DFT results

When PaAl₃ [#221] is calculated with r2SCAN, from the Fermi surface, the average Drude plasma frequency is 5.94 eV.
We ran r2SCAN meta-GGA on Pb₃Zr₁₂O₁₀ [#225] and found that its mean atomic volume is 15.6 Å3/atom.
We ran r2SCANh on Ag₁₆Al₁₅ReSe₂₄S₈ [#1] and found that its density is 4.90 g cm⁻³.
When BeGaAsTe [#24] is calculated with r2SCAN meta-GGA, the density is 5.14 g cm⁻³, the energy relative to competing phases is 53 meV/atom and the E_coh is 3.34 eV/atom.
When ZrSe₂ [#227] is calculated with r2SCAN+rVV10, the net magnetic moment μ is 0.00 μB per atom.
We ran HSE06 hybrid DFT on Li5Ru4O12 [P2/m] and found that its calculated Eg (direct) is 1.72 eV.
When ZrTi₃N₄ [#221] is calculated with HSE06 hybrid DFT, the calculated electronic band gap is 0.00 eV.
We ran r2SCAN meta-GGA on a (101̄0) slab of Sc₂GaTe [#194] and found that its specific surface energy is 0.99 J/m2.
In the lab, Nb2O5 (C2/c) shows a volume of 11.91 Å³/atom (diffraction). We ran rev-vdW-DF2 on B-Nb2O5 [C2/c] and found that its mean atomic volume is 12.1 Å3/atom.
When a N-for-O substitution in GeSi₃O₈ [#81] is calculated with the study of a defect (r2SCAN, against HSE06's band edges), the defect formation energy E_f (EF at midgap, most favorable chemical potentials) is 3.15 eV.
When HfSi₅N₈ [#12] is calculated with HSE06 hybrid DFT, the net magnetic moment μ is 0.00 μB per atom.
We ran r2SCAN meta-GGA on Ni₂PtS [#139] and found that its formation energy per atom is -0.20 eV/atom.
When CrTc₉As₁₉Te [#6] is calculated with r2SCAN+rVV10, the mean atomic volume is 17.7 Å3/atom.
We ran r2SCAN meta-GGA on WCo5NiAl [P4/mmm] and found that its formation energy per atom is -0.05 eV/atom.
We ran r2SCAN meta-GGA on Th₂Ge₃Te [#40] and found that its formation energy per atom is -0.90 eV/atom.
When Sr5Bi2Te2 [P21/c] is calculated with r2SCAN+rVV10, the net magnetic moment μ is 0.00 μB per atom.